WMo$_{2}$Si$_{6}$ (C222, orthorhombic) | PBEsol | volume per atom 13 Å^3/atom
IrNi2CuPtAl5 (Cm) | PBE | volume per atom 14 Å^3/atom
ordered ZnTe$_{0.25}$Se$_{0.75}$ (P$\bar{4}$3m, cubic) | PBE | volume per atom 25 Å^3/atom
Pb$_{2}$ZrTiO$_{6}$ (P4mm, tetragonal) | PBE | volume per atom 14 Å^3/atom
Li$_{4}$Zn$_{4}$AsP$_{3}$ (P$\bar{4}$3m, cubic) | PBE | volume per atom 16 Å^3/atom
HfSiO$_{4}$ (P2, monoclinic) | PBEsol | volume per atom 16 Å^3/atom; vs expt.: HfSiO4 (I41/amd): volume 10.73 Å³/atom (diffraction)
ordered Cd$_{0.2}$Zn$_{0.8}$Se (R3m, rhombohedral) | Stillinger-Weber (force field) | volume per atom 24 Å^3/atom
rhombohedral CdTiO$_{3}$ | PBEsol | volume per atom 12 Å^3/atom; vs expt.: volume 11.85 Å³/atom (diffraction)
Li$_{2}$NaHg (Fm$\bar{3}$m, cubic) | r2SCAN | volume per atom 20 Å^3/atom
Na2WO4 (Fd-3m) | PBE | volume per atom 14 Å^3/atom; vs expt.: volume 13.59 Å³/atom (298 K, diffraction)
tetragonal LaC2 (I4/mmm) | PET-MAD-S 1.6 (machine-learned potential) | volume per atom 17 Å^3/atom; vs expt.: volume 16.95 Å³/atom (diffraction)
Cs$_{2}$Te (Pnma, orthorhombic) | PET-OMAD-S (machine-learned potential) | volume per atom 50 Å^3/atom